Simulation summary

## SnCo2Fe in P4/mmm, tetragonal
LDA results
remark: doubtful: it relaxed to a cell whose proportions differ from the given one's by over 8%
total magnetic moment per atom: 1.05 Bohr magnetons per atom
observed: SnCo2Fe (Fm-3m): saturation moment per atom 1.295 μB (film, 5 K, magnetometry)

## Ga2SiO5 in Pnma, orthorhombic
HSE06+BSE results
589 nm refractive index with excitonic contributions included: 1.810

## InCr6P in Pm-3, cubic
r²SCAN results
remark: doubtful
average nearest-neighbor distance: 2.137 Å
average distance from the In site to its 12 nearest neighbors: 2.658 Å

## Hf6NO in P-3, trigonal
r²SCAN results
formation enthalpy: -1.25 eV atom⁻¹

## NiPt2Cr in I-4m2, tetragonal
PBEsol+DMFT results
long-time d-shell moment in the paramagnet (maximum over sites): 2.481 μB
largest equal-time local magnetic moment of any d shell: 3.068 μB

## ZrTiSnS6 in R3
LDA results
calculated band gap: 0.00 eV

## BaSb3 in P21/c, -1.2% biaxial strain in the (001) plane
HSE06 results
distance from Ba to its farthest first-shell neighbor: 3.879 Å
lattice strain Δd/d0 of the (001) planes: 1.040 %

## bismuth oxybromide (BiOBr), two-dimensional (2D) nanosheet, on the lattice of BiOCl
HSE06@PBE results
calculated Eg^dir: 4.138 eV